Simulation summary

## WMoO6, sheet, -2% biaxial strain in its plane
HSE06 results
remark: doubtful
IP: 9.74 eV

## Cu3Te2Se (P-6m2)
MACE-MPA-0 (machine-learned potential) results
remark: without LO-TO splitting
maximum zone-center phonon frequency (no LO-TO splitting): 225 cm⁻¹

## Sr3Ti2SnO9 (P4/mmm)
PBEsol results
electron effective mass: 0.60 m_e

## SnTeO4 (Cmmm)
PBEsol results
K_0: 172 GPa

## BiSbSeTe2, ultrathin sheet, +1.5% uniaxial strain in its plane, at right angles to a shortest lattice vector
PBEsol results
strain energy: 1.181 meV atom⁻¹
uniaxial stress as force per unit width (positive for tension): 0.909 N/m

## TaCo2Al (P4/mmm)
PBE results
lowest optical-branch frequency at the BZ center (negative for an imaginary mode): 138.7 cm⁻¹

## MnFeP (P4/nmm)
PBEsol results
magnetic moment: 0.00 μ_B/atom

## MnBi2Te4, ultrathin sheet
r2SCAN results
largest atomic spin magnetic moment: 4.397 Bohr magnetons

## Heusler FeCo2In (Fm-3m), -1% uniaxial strain along [111]
PBEsol results
remark: doubtful
N(E) within ~0.2 eV of E_F: 0.327 states/eV per atom
spin polarisation near the Fermi level: 27.26 %

## AgCuIn (Imma)
MACE-MPA-0 (machine-learned potential) results
K_0: 73 GPa

## YAg4In (F-43m), -1.5% biaxial strain in the (001) plane
LDA results
average volume per atom: 18.5 Å3/atom

## θ-CuGa2, -2.25% biaxial strain in the (001) plane
vdW-DF-cx results
N(E) within ~0.2 eV of E_F: 0.258 states/eV per atom
avg. Fermi velocity v_F: 11.20 10⁵ m/s
mean in-plane normal stress in the tension-positive convention: -3.768 GPa

## NaSr2OsS6 (Fm-3m), at 3 GPa
optB86b-vdW results
N(E) within ~0.2 eV of E_F: 0.825 states/eV per atom

## indium monosulfide (P6_3/mmc)
PBE+D3(BJ) results
average volume per atom: 26.4 Å3/atom
experimental value: InS (Pnnm): volume = 23.29 Å³/atom (diffraction)

## LaGa2 (P6/mmm), on the lattice of LaCu2
PBEsol results
N(E) within ~0.2 eV of E_F: 0.560 states/eV per atom
avg. Fermi velocity v_F: 4.563 10⁵ m/s
intraband plasma frequency ω_p (isotropic average): 4.218 eV
free-carrier plasma energy in the ab plane: 3.892 eV
c-axis unscreened plasma energy: 4.804 eV
mean ρ_0 × λ over crystal directions: 14.70 10⁻¹⁶ Ω m²

## Fe2CoNi2 (I4mm)
EAM (force field) results
average volume per atom: 11.3 Å3/atom